Simulation summary

[DFT-r2SCAN] CsCo20As6 [Cm, No. 8] (remark: the magnetic order is undecided): largest atomic moment = 1.95 μB, magnetisation = 0.22 T, size of the spin polarisation at Fermi level = 3 %, lead of parallel spins over the best other order = -7 meV per magnetic atom
[DFT-r2SCAN] Nb15VAl7SiC8 [P3m1, No. 156]: density = 6.39 g/cm³, energy above competing phases = 34 meV/atom, cohesive energy = 6.58 eV/atom, states at Fermi level = 0.38 per eV per atom
[DFT-r2SCAN] TiCo2Be [Fm-3m, No. 225]: volume = 10.6 Å³ per atom
[DFT-r2SCAN] Y5Os4Ge10 (110) [P4/mbm, No. 127], different surface termination: surface energy = 1.48 J/m²
[r2SCAN+rVV10] Mg2RuCl6 [C2/m, No. 12]: net magnetic moment = 0.00 μB per atom
[r2SCAN+rVV10] CdIn3As3Te [R3m, No. 160], neutral Cd vacancy (V_Cd), Cd-rich chemical potentials: formation energy = 2.44 eV
[DFT-r2SCAN] ordered BeGe0.5Si2.5As2 [Cm, No. 8]: net magnetic moment = 0.00 μB per atom
[r2SCAN+rVV10] KVO3 [P4mm, No. 99]: calculated band gap = 0.17 eV [experimental value: KVO3 (Pbcm): band gap 3.1 eV (powder, 295 K, diffuse reflectance)]